hybrid DFT (HSE06) gives zinc diarsenide (ZnAs₂) (space group Pna2₁) (cell parameters taken from ZnP₂) a calculated smallest direct gap of 2.231 eV. In the lab, unstrained ZnAs2 (monoclinic, P21/c) shows a band gap of 1.05 eV (exciton optical spectroscopy).
rVV10 gives Sn4TiS4Se6 (space group P3m1) (at 2 GPa) (remark: doubtful: the gap is so narrow that the bands may be crossed or inverted) a calculated smallest direct gap of 0.306 eV.
CAM-B3LYP gives ordered AlAs₀.₅Sb₀.₅ (space group R3m) (uniaxial strain ε = +1% along [11-20]) a calculated smallest direct gap of 3.722 eV.
DFT (r2SCAN) predicts that K2Na2OSe (space group P4mm) (+1.6% biaxial strain in the (100) plane) has a calculated smallest direct gap of 2.245 eV.
r²SCAN+rVV10 predicts that AgAuS (space group P2₁/m) (under biaxial strain of +2% in the (100) plane, other dimensions fixed) has a calculated smallest direct gap of 0.555 eV.
DFT (PBEsol) gives LuTaN₂O (space group Fmm2) a calculated smallest direct gap of 1.651 eV.
hybrid DFT (HSE06) predicts that Al₃BN₂P₂ (space group Cm) has a calculated smallest direct gap of 1.182 eV and a hole mass (harmonic mean over directions) of 0.384 m_e.
PBE0 gives CsGeSbI₆ (space group P312) (4 GPa) a calculated smallest direct gap of 3.390 eV.
r²SCAN+D3(BJ) gives tin disulfide (SnS₂) (space group Ibam) a calculated smallest direct gap of 2.455 eV. Experiment gives SnS2 (P-3m1) a smallest direct gap of 2.88 eV (optical measurement).
DFT (LDA) predicts that KInO2 (space group P63/mmc) has a calculated smallest direct gap of 2.426 eV.
DD-RSH-CAM gives InAsO4 (space group I41/amd) a calculated smallest direct gap of 5.577 eV.
DFT (PBEsol) predicts that calcite-type gallium borate (uniaxial strain ε = +0.8% along [0001]) has a calculated smallest direct gap of 4.105 eV.
hybrid DFT (HSE06) gives Pb3Hf2TiO9 (space group P3m1) a calculated smallest direct gap of 4.011 eV.
DFT (LDA) predicts that La₂CN₂O₂ (space group P-3m1) has a calculated smallest direct gap of 3.719 eV.
hybrid DFT (HSE06) predicts that Na2SrPbCl6 (space group R3) has a calculated smallest direct gap of 5.378 eV.
HLE17 predicts that RhAsSe (space group P2₁3) (-0.75% equibiaxial strain in (111)) has a calculated smallest direct gap of 1.270 eV.